First-principles data

Q: What does HSE06 hybrid DFT give for tetragonal W₂ThO₈ (space group I4̄, #82)?
A: The calculated energy gap is 5.32 eV.

Task: estimate the HSE06 hybrid DFT result for trigonal ZnThAs₂ (space group P3m1, #156).
Answer: calculated energy gap 1.33 eV

Task: estimate the HSE06 hybrid DFT result for Sb2O3 (space group Pccn).
Answer: calculated energy gap 3.25 eV
In experiments on it, the optical gap is 3.32 eV (taking the transition as direct, at an unstated temperature, by diffuse reflectance, on a powder).

Task: estimate the r2SCAN+rVV10 result for tetragonal CdBaLi₇ (space group P4/mmm, #123).
Answer: calculated energy gap 0.00 eV

Task: estimate the HSE06 hybrid DFT result for orthorhombic SnRb₂As₂ (space group Ibam, #72).
Answer: calculated energy gap 1.58 eV

Task: estimate the HSE06 hybrid DFT result for PbPdF4 (space group I4/mcm).
Answer: calculated energy gap 2.99 eV

Task: estimate the HSE06 hybrid DFT result for Cu2ZnGa2Te5 (space group C2).
Answer: calculated energy gap 1.36 eV

Q: What does HSE06 hybrid DFT give for Cd2P2Se6 (space group P-31m)?
A: The calculated energy gap is 1.88 eV.
As measured, Cd2P2Se6 (rhombohedral, R-3) has a band gap of 2.28 eV.